Ba3As2O8 (R-3m) | r2SCAN+D3(BJ)-ATM | average electronic part of the relative permittivity: 3.289 | directionally averaged long-wavelength refractive index: 1.814 | birefringence Δn (n_e − n_o): 0.017
Ag2B2SSe3 (C2) | r2SCAN meta-GGA | average electronic part of the relative permittivity: 7.920 | directionally averaged long-wavelength refractive index: 2.814
ZnCdSn3O8 (Cm), +1.5% uniaxial deformation along [010] | HLE16 | average electronic part of the relative permittivity: 3.454 | directionally averaged long-wavelength refractive index: 1.859
GeO2 (C2/c) | r2SCAN meta-GGA | average electronic part of the relative permittivity: 2.969 | directionally averaged long-wavelength refractive index: 1.723 [expt.: GeO2 (P42/mnm): electronic permittivity 4.1 (in the basal plane); GeO2 (phase not stated): refractive index 2.016 (at 589 nm, cation coordination 6, mean if anisotropic)]
Cs3KRb2Au3Cl3 (Cm) | DFT (PBEsol) | average electronic part of the relative permittivity: 3.190 | directionally averaged long-wavelength refractive index: 1.786
YBiO2Se (I4mm) | r2SCAN meta-GGA | average electronic part of the relative permittivity: 7.621 | directionally averaged long-wavelength refractive index: 2.761 | birefringence Δn (n_e − n_o): -0.180
LaAuO2 (R-3m) | DFT-LDA | average electronic part of the relative permittivity: 5.128 | directionally averaged long-wavelength refractive index: 2.264 | birefringence Δn (n_e − n_o): -0.011
Ba2Cd2O2SeTe (P3m1), on the lattice of Ba2Zn2O2SeTe | SOGGA (remark: doubtful) | average electronic part of the relative permittivity: 6.141 | directionally averaged long-wavelength refractive index: 2.478
Be2ZnCdSe4 (I-4) | r2SCAN meta-GGA | average electronic part of the relative permittivity: 6.075 | directionally averaged long-wavelength refractive index: 2.465 | birefringence Δn (n_e − n_o): -0.064
BaMg3Se4 (Pm-3m) | DFT (PBEsol) (remark: doubtful) | average electronic part of the relative permittivity: 7.574 | directionally averaged long-wavelength refractive index: 2.752
In2P2S2Te5Se (P1), +1% uniaxial strain along [010], other dimensions held | r2SCAN meta-GGA (remark: doubtful) | average electronic part of the relative permittivity: 8.039 | directionally averaged long-wavelength refractive index: 2.835
NaLiCl2 (Amm2) | r2SCAN+D3(BJ)-ATM | average electronic part of the relative permittivity: 2.281 | directionally averaged long-wavelength refractive index: 1.510
Rb2TiBr4Cl2 (I4/mmm) | r2SCAN meta-GGA | average electronic part of the relative permittivity: 3.493 | directionally averaged long-wavelength refractive index: 1.869
BeZn3SeTe2S (Pmm2) | r2SCAN meta-GGA | average electronic part of the relative permittivity: 6.726 | directionally averaged long-wavelength refractive index: 2.593
RbCd2BO3Cl2 (R32) | DFT (PBEsol) | average electronic part of the relative permittivity: 2.566 | directionally averaged long-wavelength refractive index: 1.602 | birefringence Δn (n_e − n_o): -0.009
LiScAlBiO6 (R3), +3% uniaxial strain along [1-100] | SOGGA | average electronic part of the relative permittivity: 5.245 | directionally averaged long-wavelength refractive index: 2.290